Simulation summary

With MACE-MPA-0 (machine-learned potential), we obtain for Cr1 Mo2 N3 [R-3] (remark: without LO-TO splitting) a highest Γ-point phonon frequency of 626 cm⁻¹.

Calculations on O6 Pb1 Te2 [P2_1/c] with DFT (PBEsol) yield a conduction-band effective mass of 2.76 mₑ.

With PET-OMAD-S (machine-learned potential), we obtain for Ge1 Si1 [Cm] a volume of 21.2 A^3/atom.

With MACE-MPA-0+D3(BJ) (machine-learned potential), we obtain for B1 H8 K1 O7 [P-1] a bulk modulus K of 21 GPa.

With HSEsol, we obtain for Hf1 S2 Se2 Ti1 [C2] a calculated direct band gap of 2.498 eV.

Calculations on B2 Co1 Ni3 [Fmm2] with r2SCAN meta-GGA yield an average DOS within approximately ±0.2 eV of the Fermi level of 0.530 states/eV per atom, a spin polarisation of the electronic states near the Fermi level of -15.36 % and a largest local magnetic moment (spin contribution) of 1.367 μ_B.

With DFT-LDA, we obtain for Al1 In1 O6 Sc2 [R3] ((0001) in-plane biaxial strain of +2%, no out-of-plane cell relaxation) a calculated bandgap of 2.99 eV.

Calculations on Na4PbO3 [Cc] with WC yield a calculated direct band gap of 2.313 eV.

Calculations on Lu1 O8 Ta2 Y1 [C2] (at the lattice parameters of LaYTa2O8) with PBE0+D3(BJ) yield a calculated direct band gap of 6.567 eV.

Calculations on In2 P3 Tl1 [I-4m2] with DFT (PBE) (remark: doubtful) yield a G_Hill of 26.93 GPa, a Young's modulus (Voigt–Reuss–Hill average) of 69.35 GPa, a single-crystal elastic constant C11 of 96.02 GPa, a single-crystal elastic constant C12 of 25.36 GPa, a single-crystal elastic constant C13 of 42.37 GPa and a single-crystal elastic constant C33 of 77.98 GPa.

With r2SCAN meta-GGA, we obtain for Ni1 Zr2 [I4/mcm] (pressure: 4 GPa) an average DOS within approximately ±0.2 eV of the Fermi level of 0.884 states/eV per atom.

With r2SCAN+D3(BJ)-ATM, we obtain for LiHgB2C2 [P-3m1] (at 8 GPa) a volume of 9.6 A^3/atom.

With DFT (PBEsol), we obtain for O3-NaCrO2 [R-3m] (-1% [1-100] uniaxial strain) (remark: not the ground state; without LO-TO splitting) a highest Γ-point phonon frequency of 554 cm⁻¹.

Calculations on Ge1 Si3 [P3m1] with GFN1-xTB (tight binding) (remark: without LO-TO splitting) yield a highest Γ-point phonon frequency of 445 cm⁻¹. In experiments on Si0.75Ge0.25 (diamond-type random alloy, Fd-3m), the highest zone-centre phonon is 502 cm⁻¹ (film, 300 K, Raman scattering).

With DFT (PBEsol), we obtain for MgScCH [P4/mmm] a formation energy from the elements of -0.36 eV atom⁻¹.

With r2SCAN meta-GGA, we obtain for Cr3 Mo4 N8 Ti1 [P3m1] an average DOS within approximately ±0.4 eV of the Fermi level of 0.537 states/eV per atom.